First-principles data

compound; symmetry; case; observed; functional; remark; result
KZnLaH6; P3m1; +4.5% shear strain between [0001] and [1-100]; -; GGA-PBE; -; "strain energy 2.215 meV per atom; shear stress 1.309 GPa"
MgSnAs2; P3m1; -; -; LDA; -; cell volume per atom 26.9 Å³ per atom
ZrTa3Si4C8; I-4m2; -; -; GGA-PBEsol; -; enthalpy of formation 0.17 eV atom⁻¹
K2TeBrF6; Fm-3m; at 4 GPa; -; MACE-MPA-0 (machine-learned potential); -; cell volume per atom 20.4 Å³ per atom
In8TeSSe6; Cm; -0.8% biaxial strain in the (100) plane; -; r²SCAN; -; average electron effective mass 0.13 mₑ
MgCdSSe; P3m1; +2.4% uniaxial strain along [11-20]; -; PET-OMAD-S (machine-learned potential); -; cell volume per atom 25.5 Å³ per atom
BiSb3SeTe5; Cm; +2.4% biaxial strain in the (010) plane; -; PBE+D3(BJ); -; "strain energy 7.713 meV per atom; average in-plane normal stress (+ tensile, − compressive) 1.536 GPa"
SnGe; P3m1; -2% biaxial strain in the (0001) plane; -; LDA; -; "strain energy 7.670 meV per atom; average in-plane normal stress (+ tensile, − compressive) -2.322 GPa"
rock-salt PbS; -; -; volume 25.86 Å³/atom (120 K, diffraction); PET-OMat-S (machine-learned potential); -; cell volume per atom 27.0 Å³ per atom
InGaSe2; P-6m2; -0.8% biaxial strain in the (0001) plane; -; r2SCAN+D3(BJ); -; cell volume per atom 26.7 Å³ per atom
NiPS3; C2/m; +1% uniaxial strain along [100]; unstrained NiPS3 (monoclinic layered, C2/m): band gap 1.8 eV (single crystal, spectroscopic ellipsometry); LDA; doubtful: the gap is so narrow that the bands may be crossed or inverted; calculated direct band gap 0.378 eV
maricite-type NaMnPO4; -; -; -; GGA-PBEsol; not the ground state; average electron effective mass 1.15 mₑ
GeSiO4; P21/c; +1.5% uniaxial strain along [001]; -; LDA; -; hole effective mass (harmonic mean over directions) 1.304 mₑ
K2WAuF6; Fm-3m; -; -; GGA-PBE; -; cell volume per atom 24.2 Å³ per atom
Hg7Se2Te5; R3m; -; -; GGA-PBE; -; cell volume per atom 35.1 Å³ per atom
PbTiO2Te; P4/mmm; -; -; r²SCAN; -; enthalpy of formation -1.44 eV atom⁻¹
InCuOTe; Pmm2; -; -; GGA-PBE; without LO-TO splitting; highest phonon wavenumber at q = 0 (without LO–TO splitting) 399 cm-1
MgZnO2; Cm; +2% biaxial strain in the (010) plane, other dimensions held; -; GGA-PBEsol; -; "strain energy 7.106 meV per atom; average in-plane normal stress (+ tensile, − compressive) 5.295 GPa"
mu-Nb7Co6; -; -; -; MACE-MPA-0 (machine-learned potential); -; cell volume per atom 14.4 Å³ per atom
γ-CuCl; -; -; Poisson's ratio 0.396 (zincblende, Hill average from single-crystal stiffnesses, ultrasonic pulse), longitudinal speed of sound 3.512 km/s (zincblende, Hill average from single-crystal stiffnesses, ultrasonic pulse), transverse speed of sound 1.456 km/s (zincblende, Hill average from single-crystal stiffnesses, ultrasonic pulse), Debye temperature 240 K (sphalerite, 300 K); GFN1-xTB (tight binding); -; "Poisson's ratio ν_H in the Hill approximation 0.401; v_L (polycrystal) 4.409 km/s; speed of sound (shear waves, polycrystal) 1.789 km/s; Debye temperature from elastic constants 219.0 K"
HfTi6N7; C2/m; -2.4% uniaxial strain along [001]; -; revPBE; -; DOS within ~0.4 eV of E_F 0.399 states/eV per atom
KSrNbPO6; F-43m; -; -; MACE-MPA-0 (machine-learned potential); -; "v_L (polycrystal) 7.604 km/s; speed of sound (shear waves, polycrystal) 4.243 km/s; Debye temperature from elastic constants 624.7 K"
MnFePd6; Fm-3m; +3% biaxial strain in the (001) plane, other dimensions held; -; GGA-PBEsol; -; "DOS within ~0.2 eV of E_F 0.783 states/eV per atom; maximum site-projected spin moment 3.950 μB; strain energy 29.75 meV per atom; average in-plane normal stress (+ tensile, − compressive) 10.38 GPa"
Ge3HfO8; C2/m; -; -; SevenNet-l3i5+D3(BJ) (machine-learned potential); -; cell volume per atom 10.3 Å³ per atom